Computed values

compound, space group, system, functional, remark, result
BN, "P3̄c1, #165", -, r²SCAN+D4, -, sliding energy barrier 0.05 meV/Å²; energy barrier for interlayer sliding at the more resistant gap if two exist 1.04 meV/Å²
PbThO₄, "Pca2₁, #29", -, HSE06+D3, -, theoretical minimum direct energy gap 2.31 eV; theoretical band gap including spin-orbit coupling 2.18 eV; density ρ 10.07 g/cm³; energy above the lowest-energy combination of other phases 35 meV/atom
YTh2CN2, P-3m1, -, DFT (r2SCAN), -, shear modulus 93 GPa; Young's modulus 236 GPa
LiSiSe₂, "P1̄, #2", -, DFT (r2SCAN), -, formation energy from the elements -0.86 eV atom⁻¹
TaNF₂, "Pnma, #62", -, hybrid DFT (HSE06), -, theoretical band-gap energy 2.74 eV
K₃Cu(CN)₄, "R3c, #161", -, hybrid DFT (HSE06), -, theoretical minimum direct energy gap 5.57 eV
BaRu2SiC, Cmcm, -, DFT-PBEsol, -, shear modulus 38 GPa; Young's modulus 104 GPa
NiPdAl2, P4/mmm, -, DFT (r2SCAN), -, density ρ 7.01 g/cm³; energy above the lowest-energy combination of other phases 27 meV/atom; cohesive energy 4.76 eV atom⁻¹; DOS at the Fermi level 0.34 per eV per atom
Ca₂FeGaO₆, "P2₁/c, #14", element: O, r²SCAN+U, -, formation energy of a surface O vacancy -0.74 eV
K₂Na₁₃, "P4₂/mnm, #136", (310) facet, DFT (r2SCAN), -, surface energy per unit area 0.21 J/m^2
Hf₃N₄, "Pnma, #62", -, "an optimally tuned hybrid (PBE-based, with a spin-orbit correction)", -, theoretical band gap indirectness (E_dir − Eg) from the optimally tuned hybrid 0.00 eV
HfZr4N, C2/c, -, DFT (r2SCAN), -, density ρ 7.75 g/cm³; energy above the lowest-energy combination of other phases 35 meV/atom; cohesive energy 6.33 eV atom⁻¹; DOS at the Fermi level 0.62 per eV per atom
Cu₂InAlSeS₃, "P1, #1", -, r²SCAN+rVV10, -, density ρ 4.55 g/cm³; energy above the lowest-energy combination of other phases 25 meV/atom; cohesive energy 4.07 eV atom⁻¹
Au3In7, Im-3m, -, DFT (r2SCAN), -, total magnetic moment per atom 0.00 μB/atom
Tl₃AsSe₃, "R3m, #160", -, r²SCAN+rVV10, -, total magnetic moment per atom 0.00 μB/atom
Ti₄NbOs, "C2/m, #12", (201̄) facet, DFT (r2SCAN), -, surface energy per unit area 2.20 J/m^2
UHf₃C₄, "Cmmm, #65", (201) facet, DFT (r2SCAN), "on (201), N next to U, H to C and U", dissociation barrier of adsorbed NH₃ (r2SCAN) 0.78 eV; r2SCAN saddle-point energy for NH₃ dissociation -0.09 eV
HfGeSi, Cmcm, -, DFT (r2SCAN), -, bulk modulus B 129 GPa
Mg₂Fe₃Ni₉P₇, "P2₁/m, #11", -, DFT (r2SCAN), -, largest atom-resolved magnetic moment 2.60 μB; magnetic polarization J 0.00 T; spin polarization ratio at the Fermi energy (absolute value) 0.00 %; magnetic energy difference ΔE = E_other − EFM (lowest-energy other order) -52 meV per magnetic atom
Nb₂In₂C, "P3̄m1, #164", -, r²SCAN+rVV10, -, atomic volume 17.3 Å3/atom
Sc10Pt4Cu3Ag3Sn6Sb4, P2, -, DFT (r2SCAN), -, theoretical band-gap energy 0.00 eV
CrVO₃, "R3c, #161", -, hybrid DFT (HSE06), -, theoretical band-gap energy 3.02 eV
Zr₂SiAsSe₂, "Pmmm, #47", (011) facet, DFT (r2SCAN), -, vacuum work function 5.05 eV
pyrochlore La₂Hf₂O₇, "Fd3̄m, #227", -, "PBEsol ΔSCF, scaled to measurement", -, "estimated E_abs (Ce³⁺, lowest 4f→5d) 3.52 eV"
Pd6Sn5, C2/c, interstitial H, DFT (r2SCAN), -, H binding energy (one added atom) -0.55 eV; effective volume of one added hydrogen atom 2.5 Å³; Δμ_tot of the cell upon incorporation of a single H atom 0.00 μB
Ca₄MgO₅, "R3̄m, #166", -, DFT (r2SCAN), -, total magnetic moment per atom 0.00 μB/atom
Zr2Sn, Pnma, -, DFT (r2SCAN), -, atomic volume 23.2 Å3/atom
TlPaO3, Pm-3m, (310) surface, r²SCAN+rVV10, -, surface energy per unit area 1.11 J/m^2
MgSe, "P6₃/mmc, #194", -, HSE06+D3, -, atomic volume 23.4 Å3/atom
Hf₇AsO₁₆, "P1, #1", -, DFT (r2SCAN), -, atomic volume 11.2 Å3/atom
monazite-type CePO₄, -, "(110) facet, on: cation", r²SCAN+U, -, cation-site H₂O adsorption energy -0.88 eV; cation-site NH₃ adsorption energy -0.92 eV; adsorption energy difference (H₂O minus NH₃) at a metal or metalloid cation site 0.04 eV
La₅Ir₂O₁₂, "C2/m, #12", -, DFT (r2SCAN), -, density ρ 7.20 g/cm³; energy above the lowest-energy combination of other phases -24 meV/atom; cohesive energy 6.39 eV atom⁻¹